Simulation summary

Task: estimate the SevenNet-0 (machine-learned potential) result for MnRhNiZn (Pmmm, orthorhombic).
Answer: shear modulus (Hill average) 24.82 GPa, Young's modulus (Hill average) 70.36 GPa, Poisson's ratio (Hill average) 0.417, longitudinal speed of sound in a polycrystal 4.438 km/s, transverse speed of sound in a polycrystal 1.673 km/s and elastic Debye temperature 239.2 K

Q: What does PBEsol+SOC give for PoCl2 (P4/mmm, tetragonal) (started as P4/mmm)?
A: The volume is 28 Å³ per atom.
Experiment gives PoCl2 (Pmmm) a volume of 23.77 Å³/atom (diffraction).

Q: What does MACE-MPA-0 (machine-learned potential) give for CuCoS2 (P6_3/mmc, hexagonal) (remark: without LO-TO splitting)?
A: The highest zone-center phonon frequency is 379 cm⁻¹.

Task: estimate the PBEsol+DMFT result for Fe2PdPtTe8 (C2/m) (+1% biaxial strain in the (001) plane).
Answer: largest lasting moment of a d shell in the paramagnet 0.892 μB, largest instantaneous moment of a d shell 1.818 μB and mass enhancement of the quasiparticles 1.705

Task: estimate the DFT (PBEsol) result for FeIr3Ga2 (P4/mmm) (+2% biaxial strain in the (110) plane).
Answer: lattice constant a 2.998 Å, lattice constant c 9.223 Å, density 15.47 g/cm³, mean distance to the nearest neighbour 2.573 Å, shortest distance from Ir to its first shell of neighbours 2.560 Å and longest distance from Ir to its first shell of neighbours 2.669 Å

Task: estimate the DFT (PBEsol) result for Co4PdRu3 (P-6m2, hexagonal) (remark: not the ground state).
Answer: formation energy 0.2 eV per atom

Task: estimate the r2SCAN+rVV10 result for MnRh2Al4 (P4/mmm) (on the lattice of MnRh2Cd4).
Answer: net magnetic moment 0.0 μB per atom

Q: What does DFT (r2SCAN) give for V15Cr (Cmmm, orthorhombic)?
A: The density of states within about 0.4 eV of the Fermi level is 1.508 states/eV per atom.

Task: estimate the PET-OMat-S (machine-learned potential) result for Ti4RuAl5 (P4/mmm, tetragonal).
Answer: bulk modulus 116 GPa

Task: estimate the SevenNet-0 (machine-learned potential) result for Y2AlBN4 (P-6m2, hexagonal) (remark: without LO-TO splitting).
Answer: highest zone-center phonon frequency 1212 cm⁻¹

Q: What does hybrid DFT (HSE06) give for Mg3Y2Co2 (Cmmm, orthorhombic)?
A: The volume is 21 Å³ per atom.

Q: What does rev-vdW-DF2 give for Al2TeS4 (C2/m, monoclinic) (+3% shear strain between [010] and [100])?
A: The mean electron effective mass is 0.38 electron masses.

Task: estimate the DFT (PBEsol) result for Mn2PtNi9 (P4/mmm, tetragonal).
Answer: net magnetic moment 0.9 μB per atom

Q: What does PET-OMat-S (machine-learned potential) give for Mg3PbSe2Te2 (Fmm2, orthorhombic) (remark: without LO-TO splitting)?
A: The highest zone-center phonon frequency is 266 cm⁻¹.

Q: What does PBEsol+D3(BJ) give for C2H6N10S2 (P-1) (at 1.5 GPa)?
A: The volume is 9 Å³ per atom.

Task: estimate the DFT-LDA result for CoPt (P-3m1, trigonal) (-0.5% biaxial strain in the (0001) plane).
Answer: calculated band gap 0.0 eV
Measurements on unstrained CoPt (phase not stated) find a band gap of 0 eV (metallic, no gap).

Task: estimate the HSE06+D3 result for C22H18B2 (P2_1/c, monoclinic) (at 2 GPa).
Answer: calculated band gap 2.7 eV

Q: What does hybrid DFT (HSE06) give for HfTi2Cr2N5 (R3m) (+1.6% biaxial strain in the (0001) plane)?
A: The volume is 10 Å³ per atom.

Q: What does HISS give for Co4Pd5PtNi2 (P1) (P1 order with 25% unlike pairs) (remark: doubtful: the cells may be in different spin or electronic states, so their differences needn't come from the stated change)?
A: The density of states within about 0.4 eV of the Fermi level is 0.241 states/eV per atom, the spin polarisation near the Fermi level is -11.02 % and the largest spin moment on one atom is 2.442 μB.

Task: estimate the DFT (r2SCAN) result for Pd2AuMg (P4_2/mmc, tetragonal) (+1.5% uniaxial strain along [110]).
Answer: density of states within about 0.4 eV of the Fermi level 0.278 states/eV per atom, energy relative to the unstrained cell 1.365 meV/atom and uniaxial stress, positive in tension 2.018 GPa

Task: estimate the DFT (r2SCAN) result for GaAl4N2P3 (R3m).
Answer: formation energy -0.7 eV per atom

Task: estimate the PBEsol+SOC result for Co3AuN (P-4m2, tetragonal) (remark: not the ground state).
Answer: largest spin moment on one atom 1.226 μB and largest orbital moment on one atom, in size 0.081 μB

Q: What does hybrid DFT (HSE06) give for GaTaO4 (Pnc2, orthorhombic)?
A: The calculated band gap is 5.1 eV.
Experiment gives GaTaO4 (P2/c) a band gap of 4.61 eV (powder, diffuse reflectance).

Q: What does GW (G0W0 from HSE06) give for K2Pt4SeS5 (Cm) (on the lattice of Rb2Pt4SeS5)?
A: The calculated smallest direct gap is 2.551 eV.

Q: What does HSE12s give for GaCu2Ag (P4/mmm, tetragonal) (on the lattice of AuCu2Ag)?
A: The density of states within about 0.2 eV of the Fermi level is 0.239 states/eV per atom, the mean Fermi velocity is 13.12 10⁵ m/s, the shear modulus (Hill average) is 20.75 GPa, the Young's modulus (Hill average) is 57.18 GPa, the elastic constant C11 is 107.4 GPa and the elastic constant C12 is 50.51 GPa.

Q: What does DFT (r2SCAN) give for Cu2CoCl4 (I-42m, tetragonal) (remark: doubtful)?
A: The mean electron effective mass is 4.76 electron masses.

Q: What does hybrid DFT (HSE06) give for hexagonal perovskite BaNiO3 (+1% biaxial strain in the (11-20) plane) (remark: doubtful: the result may have an error that comes from the set-up or the analysis)?
A: The mean electron effective mass is 1.37 electron masses.

Q: What does MACE-MPA-0 (machine-learned potential) give for AlW4Mo5 (P4/mmm, tetragonal) (remark: without LO-TO splitting)?
A: The highest zone-center phonon frequency is 273 cm⁻¹.

Q: What does DFT (PBEsol) give for FePt2Rh (I-4m2, tetragonal)?
A: The density of states within about 0.2 eV of the Fermi level is 1.250 states/eV per atom, the mean Fermi velocity is 2.672 10⁵ m/s, the spin polarisation near the Fermi level is 4.07 %, the largest spin moment on one atom is 2.979 μB, the magnetocrystalline anisotropy (positive for an easy axis) is -0.832 meV/atom and the magnetocrystalline anisotropy per volume (positive for an easy axis) is -9.595 MJ/m³.

Q: What does vdW-DF-C09 give for RbAuF6 (R-3) (+0.5% biaxial strain in the (0001) plane)?
A: The calculated band gap is 1.9 eV.

Q: What does DFT (r2SCAN) give for BSiSbN4 (R3, rhombohedral)?
A: The volume is 15 Å³ per atom.

Task: estimate the DD-RSH-CAM result for Cd7BeS6Se2 (P3m1, trigonal) (+2% biaxial strain in the (11-20) plane).
Answer: calculated band gap 1.7 eV